Computed values

When the Ti3C2N(010) surface in #71 (8.5 Å film) is calculated with PBEsol, the specific surface energy is 1.7 J m-2.

We ran PBEsol on WNiIrCo in #40 and found that its calculated bandgap energy is 0.0 eV.

When hafnium diantimonide in #129 is calculated with OFR2, the average volume per atom is 24 Å³/atom. In experiments on HfSb2 (Pnnm), the volume is 24.00 Å³/atom (diffraction).

We ran LDA on a manganese atom occupying a silver lattice site in silver indium selenide in #166 (25% Mn) (remark: doubtful: the moment doesn't fit the electron count, so bands are partly filled on this k-mesh) and found that its calculated highest occupied to lowest unoccupied eigenvalue gap is 0.000 eV.

We ran HSE06 on AgIn2SbTe2 in Cmc21 and found that its average electron effective mass is 0.07 m_0.

We ran PBEsol+DMFT on a neutral chromium-on-tantalum antisite defect (site 1 of 3) in Ta2CrC3 in #164 (48-atom cell) and found that its max. long-lived d moment (PM state) is 1.787 μ_B and its max. instantaneous d moment is 2.479 μ_B.

We ran HSE06 on the (010) surface of Ta2W2C3Si in C2/m (4.6 Å film) (remark: doubtful: it includes the strain energy of another functional's geometry) and found that its specific surface energy is 2.6 J m-2.

We ran r2SCAN on NaAgBi2W4O16 in Cm and found that its average volume per atom is 13 Å³/atom.